Calculated properties

Within r2SCAN, a CsCu5Se3(100) slab in Pmma, orthorhombic (14.9 Å film) (remark: doubtful: the gap is so narrow that the bands may be crossed or inverted) is found to have a calculated min. direct gap of 0.056 eV. Experiment gives bulk CsCu5Se3 (Pmma) a band gap of 1.4 eV (optical absorption).
I substituting for Br (site 1 of 8) in RbBr4 in P1 (1 in 24) was studied in HSE06 (remark: doubtful: this method may have relaxed the cell to another structure than the given one), where its calculated widest gap in the density of states around EF equals 3.171 eV and its calculated HOMO-LUMO gap equals 3.171 eV.
F at the O position (F_O) (next to 3 Co and 1 Zn) in CoZnO2 in Pc, monoclinic (1 in 16) was studied in PBEsol, where its DOS within ~0.4 eV of EF equals 0.479 states/eV per atom, its M_tot per cell equals 0.047 μ_B and its maximum site-projected spin moment equals 2.153 μ_B.
Sc2Cu2Al2InSn in Cmmm, orthorhombic was studied in MACE-MPA-0 (machine-learned potential), where its volume equals 18.0 Å^3/atom.
Within r2SCAN, Sc at the Zr position (Sc_Zr) in Zr2RhPt3Si4 in P-4m2, tetragonal (1 in 8) is found to have a DOS within ~0.4 eV of EF of 0.240 states/eV per atom.
Within TM, Ti substituting for Sc in MgScCrS4 in Imma (1 in 4) (remark: doubtful: it includes the strain energy of another functional's geometry) is found to have a substitution energy of 1.56 eV.
The (010) surface of HgZnSe2 in Cm (6.2 Å film) was studied in PBEsol, where its electron affinity (EA) equals 4.30 eV.
Within LDA, CdInPSe in R3m, rhombohedral (remark: doubtful: the gap is so narrow that the bands may be inverted) is found to have a hole conductivity effective mass (directional harmonic mean) of 0.071 m_0.
Within PBEsol, RaIrPtSe5O in P1, triclinic (remark: doubtful: the cell and its end members may not have kept one structure) is found to have a mixing energy relative to RaIrPtO6 and RaIrPtSe6 in the P312 structure of -40.91 meV atom⁻¹.
Zr3Ir2AuAl3 in P-62m, hexagonal was studied in PET-MAD-S 1.6 (machine-learned potential), where its G_VRH equals 67.17 GPa, its Young's modulus (Voigt–Reuss–Hill average) equals 175.7 GPa, its C11 equals 256.3 GPa, its C12 equals 87.62 GPa, its C13 equals 134.6 GPa and its C33 equals 162.9 GPa.
BaCaZnIn in F-43m was studied in HSE06 (remark: doubtful: it includes the strain energy of another functional's geometry), where its ΔHf equals -0.29 eV/atom.
UPO4Cl in Cmcm, orthorhombic was studied in PBEsol+U, where its total magnetic moment per atom equals 0.29 Bohr magnetons per atom.
RbLiSnBr6 in P312, trigonal was studied in AM05, where its ΔHf equals -1.23 eV/atom.
Within HSE06, Ba2NaLiTe2F2 in P-4m2, tetragonal is found to have a unit-cell parameter a of 4.574 angstrom, a lattice parameter c of 10.07 angstrom, a crystallographic density Dx of 4.709 g/cm³, an average nearest-neighbor distance of 2.816 angstrom and an average distance from Na to its 8 nearest neighbors of 3.094 angstrom.
LaLuNi2Sn in Cmmm, orthorhombic was studied in r2SCAN, where its ΔHf equals -0.53 eV/atom.
Within EAM (force field), an ordered W0.6Mo0.4(010) slab in Fmmm, orthorhombic (6.7 Å film) is found to have a specific surface energy of 2.41 J m-2.
Within HSE06, NbMo3As6 in Cm (remark: doubtful: it includes the strain energy of another functional's geometry) is found to have a mixing energy relative to Mo2As3 and Nb2As3 in the C2/m structure of -7.830 meV atom⁻¹.
Within MACE-MPA-0 (machine-learned potential), Sr4Sb2O in I4mm, tetragonal (remark: doubtful) is found to have a lowest Γ-point phonon frequency excluding acoustic modes (imaginary reported as negative) of 63.97 cm^-1.
Within LDA, La2PdO2 in I4/mmm, tetragonal (remark: doubtful: it includes the strain energy of another functional's geometry) is found to have a ΔHf of -2.65 eV/atom.
ZrTiI5Br in Cm, monoclinic was studied in r2SCAN, where its DOS within ~0.4 eV of EF equals 0.326 states/eV per atom and its degree of spin polarisation around EF equals 49.20 %.
Ga7Te10 in R32, rhombohedral was studied in DD-r2SCANH, where its calculated widest gap in the density of states around EF equals 1.698 eV and its calculated HOMO-LUMO gap equals 1.698 eV.
A neutral vacancy on the Si sublattice (V_Si) (6-fold site) in Pt2PdSi4 in R-3m, rhombohedral (28-atom cell, from the pure elements) was studied in r2SCAN, where its energy of formation equals 0.98 eV.
Within PBEsol, Ta8Ni in I4/mmm, tetragonal is found to have a lowest Γ-point phonon frequency excluding acoustic modes (imaginary reported as negative) of 85.58 cm^-1.
Nb at the Y position (Nb_Y) in orthorhombic perovskite YScO3 (25% Nb) was studied in PBEsol+DMFT, where its maximum PM-phase persistent d-shell moment equals 1.742 μ_B and its largest instantaneous d-electron local moment equals 2.033 μ_B.
willemite-type Zn2GeO4 was studied in PBEsol+D3(BJ) (remark: doubtful: it includes the strain energy of another functional's geometry), where its ΔHf equals -1.54 eV/atom.
Within SevenNet-l3i5 (machine-learned potential), a neutral Mn-on-Ti antisite defect (Mn_Ti) in Ti2NbMn3 in P4/mmm, tetragonal (24-atom cell, from the pure elements) is found to have an energy of formation of 0.90 eV.
Y at the Ba position (Y_Ba) in BaO in P42/mnm, tetragonal (1 in 16) was studied in PET-OMat-S (machine-learned potential), where its substitution energy equals -2.10 eV.
An ultrathin sheet of Mo3S2SeTe3 in Cm, monoclinic (1 layer) was studied in r2SCAN+rVV10, where its ΔHf equals -0.53 eV/atom.
Neutral C at an interstitial site (C_i) in Pt9CuIn2 in P4/mmm, tetragonal (24-atom cell, from the pure elements) was studied in r2SCAN+SOC (remark: doubtful: it includes the strain energy of another functional's geometry), where its energy of formation equals 1.50 eV.
Within r2SCAN+rVV10, a CdO(101) slab in I4/mcm, tetragonal (8.0 Å film) is found to have an electron affinity (EA) of 4.58 eV.
Within PET-OMAD-S (machine-learned potential), Si at the Ga position (Si_Ga) (next to 8 Ga, 2 Mg and 2 Zn) in ordered Mg0.5Zn0.5Ga3 in P4/mmm, tetragonal (1 in 24) is found to have a substitution energy of 0.49 eV.
Within PBEsol, Nb at the Mo position (Nb_Mo) in Mo2Si in I4/mcm, tetragonal (1 in 16) is found to have a DOS within ~0.4 eV of EF of 0.736 states/eV per atom.